Crystal & Space group & System & Functional & Remark & Result & experiment \\
\hline
InGaAlP3 & Cm & (010) surface, 5.9 Å film & r2SCAN+D3(BJ) & - & E$_{vac}$ − E$_{VBM}$ 5.7 eV & - \\
AgInSn(11-20) surface & P3m1 & 5.2 Å film & DFT (r2SCAN) & - & surface energy σ 0.5 J/m² & - \\
β-Ge3N4 & P63/m & (0001) surface, 7.7 Å film & DFT (LDA) & - & electron affinity (EA) 5.1 eV & - \\
TaNbS4 & P63/mmc & neutral S vacancy (next to 3 Ta), 36-atom cell & PBE+D3(BJ) & - & D(E) averaged from about 0.4 eV below to about 0.4 eV above E$_F$ 0.503 states/eV per atom & - \\
HfTi2SnO8 & P3m1 & - & MACE-MPA-0 (machine-learned potential) & - & volume per atom 28 Å3/atom & - \\
NaLiS2 & C2/m & (010) surface, 4.6 Å film & DFT (LDA) & - & E$_{vac}$ − E$_{VBM}$ 5.2 eV & - \\
PbZrS$_2$F$_2$ & - & neutral Pb$_\text{Zr}$ in a sheet, 24-atom cell, from the pure elements & DFT (PBE) & doubtful: it includes the strain energy of another functional's geometry & E$_{form}$ 5.8 eV & - \\
Pd$_3$Au$_2$Ag & Amm2 & - & PET-OMat-S (machine-learned potential) & - & ΔH$_f$ -0.1 eV atom⁻¹ & - \\
B3 aluminium arsenide(110) surface & - & 4.1 Å film & DFT (PBE) & - & electron affinity (EA) 3.7 eV & AlAs (F-43m): electron affinity 3.5 eV (300 K) \\
WMoN2 & Pmc21 & neutral N vacancy (next to 2 Mo and 4 W), 32-atom cell & DFT (PBEsol) & - & D(E) averaged from about 0.4 eV below to about 0.4 eV above E$_F$ 0.418 states/eV per atom & - \\
ScCu$_2$N$_2$Cl & P-6m2 & - & DFT (PBEsol) & - & bulk modulus 136 GPa & - \\
Mn$_3$Ge(0001) surface & P6$_3$/mmc & 8.2 Å film & DFT (PBEsol) & - & magnetic moment 1.3 μ_B/atom & - \\
Se & P3121 & neutral Se interstitial, under -0.8% of biaxial strain in the (0001) plane, 27-atom cell, from the pure elements & PBE+D3(BJ) & doubtful: it includes the strain energy of another functional's geometry & E$_{form}$ 1.6 eV & - \\
vanadium difluoride (VF$_2$) & P4$_2$/mnm & (001) face, 8.1 Å film & hybrid DFT (HSE06) & - & largest single-site spin moment (m$_{max}$) 2.731 μB & - \\
zinc-blende SiGe & - & neutral Li$_\text{i}$, 54-atom cell, Si-rich & MACE-MPA-0 (machine-learned potential) & - & E$_{form}$ 0.2 eV & - \\
hafnium zirconate (HfZrO$_4$) & P-4m2 & neutral O$_\text{i}$, 48-atom cell & DFT (PBEsol) & - & maximum host-atom displacement 0.754 Å & - \\
orthorhombic nickel monogermanide(010) surface & Pnma & 5.2 Å film & DFT (PBEsol) & doubtful: it includes the strain energy of another functional's geometry & surface energy σ 1.6 J/m² & - \\
CuI & P4/nmm & sheet, 1 layer & r2SCAN+D3(BJ) & doubtful & hole effective mass (harmonic mean over directions) 0.758 mₑ & - \\
In$_6$Ga$_6$S$_6$TeSe$_5$ & P31m & - & PBE+D3(BJ) & - & hole effective mass (harmonic mean over directions) 0.305 mₑ; alloy formation enthalpy from the P-6m2 parent compounds InGaSSe and InGaSTe 0.376 meV atom⁻¹ & - \\
Ca$_3$Ag$_2$AuPSb$_2$ & Pm & - & PET-OMat-S (machine-learned potential) & - & bulk modulus 55 GPa & - \\
Ti3W2Al11 & P4mm & Sn substituting for Al (site 1 of 7), 4.55% Sn & DFT (PBE) & - & D(E) averaged from about 0.4 eV below to about 0.4 eV above E$_F$ 0.431 states/eV per atom & - \\
TaNb$_2$C$_3$(10-10) surface & P-3m1 & 8.2 Å film & DFT (PBE) & - & surface energy σ 3.1 J/m² & - \\
β-gallia & C2/m & - & revPBE+D3 & - & volume per atom 11 Å3/atom & volume 10.44 Å³/atom (273 K, diffraction) \\
SrBi$_3$(111) surface & Pm-3m & 14.4 Å film & DFT (r2SCAN) & doubtful: it includes the strain energy of another functional's geometry & surface energy σ 0.4 J/m² & - \\